Calculated properties

When ScTi₃Bi₂P₂ (No. 187) (P3m1 order with 28% unlike pairs) is calculated with DFT-r2SCAN, the volume is 20 Å³/atom.
When Ba₃NbO₅ (No. 71) is calculated with DFT-PBEsol, the volume is 17 Å³/atom.
When SrTa₄O₁₁ (No. 182) is calculated with DFT-HSE06, the volume is 13 Å³/atom. In the lab, SrTa4O11 (P6322) shows a volume of 13.05 Å³/atom (295 K, diffraction).
We ran DFT-PBEsol on ZnNi3S4 (P-43m) and found that its volume is 16 Å³/atom.